We ran B3LYP on a neutral Al vacancy (V_{Al}) in scandium aluminate (R32, no. 155) (40 atoms/cell) and found that its calculated maximum gap around the Fermi energy is 4.479 eV, its calculated ε(lowest unoccupied) − ε(highest occupied) is 1.412 eV, its total magnetization of the cell is 3 μB and its maximum atom-resolved spin moment is 0.639 μB.
We ran HSE06@PBE on In replacing Al (In_{Al}) in ordered Ga0.5Al0.5P0.5As0.5 (Pmm2, no. 25) (1-in-8 replacement) and found that its calculated maximum gap around the Fermi energy is 1.887 eV and its calculated ε(lowest unoccupied) − ε(highest occupied) is 1.887 eV.
We ran PBE0 on Sn replacing In (Sn_{In}) in LiTl2InF6 (Fm-3m, no. 225) (1-in-4 replacement) and found that its calculated maximum gap around the Fermi energy is 2.618 eV, its calculated ε(lowest unoccupied) − ε(highest occupied) is 2.221 eV, its total magnetization of the cell is 1 μB and its maximum atom-resolved spin moment is 0.201 μB.
When Sb replacing As (Sb_{As}) in ordered GaP0.8As0.2 (I-4, no. 82) (1-in-4 replacement) is calculated with HSE06@PBE, the calculated maximum gap around the Fermi energy is 1.980 eV and the calculated ε(lowest unoccupied) − ε(highest occupied) is 1.980 eV. As measured, undoped GaP0.8As0.2 (alloy, F-43m) has a band gap of 2.06 eV (polycrystal, indirect, photovoltaic and luminescence).
When a neutral Mg vacancy (V_{Mg}) in ordered Mg0.5Zn0.5O (Pmn2_1, no. 31) (+0.8% biaxial strain in the (001) plane (hexagonal {0001}), 32-atom supercell) is calculated with DFT (PBE), the calculated maximum gap around the Fermi energy is 1.992 eV and the calculated ε(lowest unoccupied) − ε(highest occupied) is 0.000 eV. In experiments on Mg0.5Zn0.5O (alloy, P63mc), the band gap is 4.5 eV (film).
We ran HSE06@PBE on ordered W0.75Mo0.25S1.25Se0.75 (Pm, no. 6) and found that its calculated maximum gap around the Fermi energy is 1.435 eV and its calculated ε(lowest unoccupied) − ε(highest occupied) is 1.435 eV.
We ran DFT (r2SCAN) on Pb2ZrTiO6 (Pmm2) and found that its calculated maximum gap around the Fermi energy is 2.743 eV and its calculated ε(lowest unoccupied) − ε(highest occupied) is 2.743 eV.
When ordered Ge0.75Si0.25O2 (P2/m, no. 10) is calculated with HSE06@PBE, the calculated maximum gap around the Fermi energy is 4.318 eV and the calculated ε(lowest unoccupied) − ε(highest occupied) is 4.318 eV.
We ran r2SCAN+D3(BJ)-ATM on I substituting for Se in ZrSSe (P3m1) (1 in 9) and found that its calculated maximum gap around the Fermi energy is 1.022 eV and its calculated ε(lowest unoccupied) − ε(highest occupied) is 0.000 eV. Experiment gives undoped ZrSSe (alloy, P-3m1) a band gap of 1.32 eV (optical absorption).
When a neutral P-on-In antisite defect (P_{In}) (next to 1 As, 2 P and 1 Sb) in ordered InP0.5As0.25Sb0.25 (Pmm2, no. 25) (32 atoms/cell) is calculated with hybrid DFT (HSE06), the calculated maximum gap around the Fermi energy is 0.570 eV and the calculated ε(lowest unoccupied) − ε(highest occupied) is 0.570 eV.
When a neutral Sc vacancy (V_{Sc}) (site 3 of 3) in Sc5InN6 (Cmmm, no. 65) (24 atoms/cell) is calculated with r2SCAN0, the calculated maximum gap around the Fermi energy is 1.443 eV, the calculated ε(lowest unoccupied) − ε(highest occupied) is 0.000 eV and the maximum atom-resolved spin moment is 0.212 μB.
We ran HSE06@PBE on a neutral Se vacancy (V_{Se}) in NaLaOSe (R3m, no. 160) (28 atoms/cell) and found that its calculated maximum gap around the Fermi energy is 1.715 eV and its calculated ε(lowest unoccupied) − ε(highest occupied) is 1.508 eV.